DFT results

Compound & Symmetry & Case & Theory & Theoretical Eg (direct) [eV] & measured \\
\hline
Ag2WO4 & Pnn2 & - & MS2 & 1.80 & optical gap = 3.22 eV (at an unstated temperature, on a commercial sample) \\
pyrochlore Sn2Ta2O7 & - & - & HSEsol & 2.43 & - \\
orthorhombic Ag2GeS3 & #36 & - & r2SCAN+rVV10 & 1.14 & smallest direct gap = 2.13 eV (powder, UV-vis diffuse reflectance) \\
tetragonal RuIn3 & #136 & - & HSE06+D3 & 1.08 & - \\
monoclinic Pb3BiV3O12 & #9 & on the r2SCAN structure & an optimally tuned hybrid with spin-orbit coupling & 3.95 & - \\
cubic cobalt triantimonide (CoSb3) & #204 & - & PBEsol & 0.27 & band gap = 0.23 eV (skutterudite) \\
c-zirconium(IV) nitride & - & on the r2SCAN structure & B3LYP & 2.04 & band gap = 1.6 eV (cubic Th3P4 type, direct; spectroscopy combined with theory, soft X-ray spectroscopy) \\
beryllonite (sodium beryllium phosphate) & - & - & HSEsol & 7.65 & - \\
cubic lutetium nitride (LuN) & #225 & - & r2SCAN0 & 2.56 & smallest direct gap = 1.55 eV (optical absorption edge) \\
K2ZnSn2Se6 & P4/ncc & - & r2SCAN0 & 3.61 & - \\
Cs2HgSn3S8 & P212121 & on the r2SCAN+rVV10 structure & G₀W₀@HSE06 & 3.30 & band gap = 2.72 eV (orthorhombic) \\
monoclinic magnesium thiogallate (MgGa2S4) & #15 & - & BLYP & 1.71 & - \\
BaAl4Se7 & Pc & on the r2SCAN+rVV10 structure & PBE0 & 4.02 & - \\
orthorhombic bismuth selenoiodide (BiSeI) & #62 & - & MS2 & 1.80 & BiSeI (Pnma): smallest direct gap = 1.39 eV (film, room-temperature photoluminescence peak) \\
AgAlTe2 & I-42d & on the r2SCAN+rVV10 structure & LC-ωPBE & 6.61 & band gap = 2.35 eV (chalcopyrite) \\
triclinic niobium pentabromide (NbBr5) & #2 & - & PBEsol & 1.64 & - \\